| Crystal | Symmetry | Case | lab value | Functional | Remark | Result |
|---|---|---|---|---|---|---|
| SiO2 | P6422, hexagonal | under uniaxial strain of +4.5% in the [1-100] direction | SiO2 (amorphous): electron mass 0.5 m_e (film, tunnelling effective mass, thermally grown thin oxide, Fowler-Nordheim tunnelling) | DFT-LDA | - | mean electron effective mass 0.53 electron masses |
| MgZn3O4 | Pm, monoclinic | - | Mg0.25Zn0.75O (alloy, wurtzite, P63mc): band gap 3.8 eV (film, 300 K, optical absorption) | mBJ | - | calculated band gap 3.04 eV |
| Ti2InCN2 | Cm, monoclinic | under uniaxial strain of +2% in the [100] direction | - | PET-OMat-S (machine-learned potential) | - | volume 11.1 Å³ per atom |
| RbAu4Ga6 | P-6m2, hexagonal | - | - | PBEsol+D3 | - | calculated band gap 0.00 eV |
| Na4ZnPAs | R3m | - | - | DFT (PBEsol) | - | volume 25.5 Å³ per atom |
| rock-salt VC | - | - | - | DFT (PBEsol) | - | elastic constant C44 195.9 GPa |
| Ta2VC3 | Immm, orthorhombic | +1.2% equibiaxial strain in (100) | - | PET-MAD-S 1.6 (machine-learned potential) | - | volume 10.6 Å³ per atom |
| Ge3Si3N8 | C2, monoclinic | under uniaxial strain of +0.8% in the [001] direction | - | MACE-MPA-0 (machine-learned potential) | - | volume 10.7 Å³ per atom |
| NbP | I41md, tetragonal | (001) plane strained biaxially by +2.25%, remaining dimensions unchanged | - | DFT (PBEsol) | - | mean distance to the nearest neighbour 2.549 Å; shortest distance from P to its first shell of neighbours 2.549 Å; longest distance from P to its first shell of neighbours 2.570 Å |
| anatase-type ZrO2 | - | +1% equibiaxial strain in (001) | unstrained ZrO2 (monoclinic, P21/c): highest zone-centre phonon 757 cm⁻¹ (highest Raman-active mode, Raman spectroscopy) | r2SCAN meta-GGA | without LO-TO splitting | highest zone-center phonon frequency 596 cm⁻¹ |
| ZrOS | I-4m2 | - | - | DFT (PBE) | - | hole mass (harmonic mean over directions) 0.806 m_e |
| alpha-B | - | under uniaxial strain of -3% in the [1-100] direction | unstrained B (beta-rhombohedral, R-3m): electronic permittivity 8.4 (polycrystal, short-wavelength side of the 21 um absorption band); unstrained B (phase not stated): refractive index 3.08 | DFT (PBEsol) | - | lowest optical phonon at the zone centre (negative if imaginary) 485.3 cm⁻¹; mean electronic relative permittivity 9.622; long-wavelength refractive index (mean over directions) 3.102 |